{"formula": "Sr2RuNbO6", "sg": "P4/mmm", "case": "at 1.5 GPa", "xc": "DFT (PBEsol)", "average volume per atom [Å3/atom]": 12.3}
{"formula": "anatase titanium(IV) oxide", "case": "+2% biaxial strain parallel to (001)", "measured": "unstrained TiO2 (I41/amd): volume = 11.37 Å³/atom (298 K, diffraction)", "xc": "PET-MAD-S 1.6+D3(BJ) (machine-learned potential)", "average volume per atom [Å3/atom]": 11.4}
{"formula": "zinc-blende AlP", "sg": "F-43m", "case": "+1.6% biaxial strain in the (001) plane", "xc": "PET-OMat-S (machine-learned potential)", "lowest zone-center optical phonon frequency (negative if imaginary) [cm^-1]": 417.1}
{"formula": "PbSnSbCl", "sg": "No. 38", "xc": "PET-OMAD-S (machine-learned potential)", "average volume per atom [Å3/atom]": 29.1}
{"formula": "Cu3Au-type CrPt3", "xc": "r2SCAN meta-GGA", "remark": "doubtful", "mean Fermi speed [10⁵ m/s]": 3.106}
{"formula": "LaTi2BiO6", "sg": "No. 155", "xc": "PET-OMat-S (machine-learned potential)", "average volume per atom [Å3/atom]": 12.5}
{"formula": "HfPt2Te6", "sg": "No. 12", "xc": "PBE+D3(BJ)", "lowest zone-center optical phonon frequency (negative if imaginary) [cm^-1]": -43.16}
{"formula": "Ca3Zn4Sb4", "sg": "Immm", "xc": "revPBE", "remark": "doubtful: it includes the strain energy of another functional's geometry", "formation enthalpy [eV atom⁻¹]": -0.42}
{"formula": "Co3RuSi4", "sg": "No. 146", "xc": "DFT-LDA", "net spin moment [μB/atom]": 0.06}
{"formula": "ordered PdNi3Ge0.5Si3.5", "sg": "No. 6", "xc": "MACE-MPA-0 (machine-learned potential)", "average volume per atom [Å3/atom]": 13.0}
{"formula": "NaInSe2", "sg": "No. 166", "case": "+1.2% [1-100] uniaxial strain", "xc": "DFT (PBEsol)", "lowest zone-center optical phonon frequency (negative if imaginary) [cm^-1]": 91.66}
{"formula": "HfPtS4", "sg": "No. 10", "xc": "MACE-MPA-0+D3(BJ) (machine-learned potential)", "average volume per atom [Å3/atom]": 19.9}
{"formula": "Cs2HfVBr6", "sg": "P-3m1", "xc": "r2SCAN meta-GGA", "electronic density of states near the Fermi level (within about 0.2 eV) [states/eV per atom]": 0.367, "spin polarization near E_F [%]": -99.86, "maximum site-projected spin moment [Bohr magnetons]": 2.084}
{"formula": "ordered Rb0.5K0.5CdF3", "sg": "No. 225", "xc": "HSE06@PBE", "calculated lowest direct bandgap [eV]": 5.035}
{"formula": "arsenous iodide", "sg": "No. 148", "case": "0.5 GPa", "xc": "PBEsol+D3", "CBM effective mass [m0]": 0.51}
{"formula": "WRuSi", "sg": "No. 189", "xc": "DFT (PBE)", "formation enthalpy [eV atom⁻¹]": -0.23}